compound  space group  system  experiment  method  remark  result
ZrTiSi$_2$  Pmc2$_1$  -  -  r2SCAN  -  lattice constant a 3.716 Å; unit-cell edge length b 10.30 Å; c lattice constant 6.798 Å
Ca4AlBi  P4mm  strontium at the calcium position (5-fold site), on 1 of 16 sublattice sites  -  PBE  -  lattice constant a 4.881 Å; c lattice constant 8.501 Å; average bond length at the dopant site (5 nearest neighbors) 3.544 Å; volume change per atom 1.177 %
CrNbC2  -  (11-20) film, about 7 Å thick (on the ordered crystal's own axes)  -  PBE  doubtful  lattice constant a 5.028 Å; unit-cell edge length b 5.476 Å; mean nearest-neighbour distance 2.001 Å; thickness between the outermost atoms 5.899 Å
Si$_3$C  P3m1  -  -  PBEsol  -  lattice constant a 3.385 Å; c lattice constant 17.90 Å
GaAlN$_2$  C222  substitutional cadmium on the aluminum site (CdAl), under -1.5% of biaxial strain in the (110) plane ({100} on the underlying cubic axes), 1 in 8  -  PBEsol  -  lattice constant a 4.377 Å; unit-cell edge length b 4.606 Å; c lattice constant 4.356 Å; average bond length at the dopant site (4 nearest neighbors) 2.157 Å; volume change per atom 2.057 %
LiNbO3-type lithium tantalate  -  -  a = 5.148, c = 13.767 Å (single crystal, single-crystal XRD), density 7450 kg/m³ (single crystal, trigonal 3m)  PBEsol  -  lattice constant a 5.144 Å; c lattice constant 13.78 Å; mass density 7.442 g cm⁻³; mean nearest-neighbour distance 1.945 Å; mean separation ⟨d⟩ between tantalum and its 6 closest neighbors 1.990 Å
CdZnTe2  R3m  Mn substituting for Zn, 25% Mn  -  PBE  -  lattice constant a 4.537 Å; c lattice constant 22.28 Å; average bond length at the dopant site (4 nearest neighbors) 2.748 Å; volume change per atom 0.665 %
SnGeSb$_2$  I-42d  substitutional bismuth on the tin site (BiSn), 25% Bi  -  PBEsol  -  lattice constant a 8.219 Å; c lattice constant 6.126 Å; average bond length at the dopant site (6 nearest neighbors) 3.124 Å; volume change per atom 1.337 %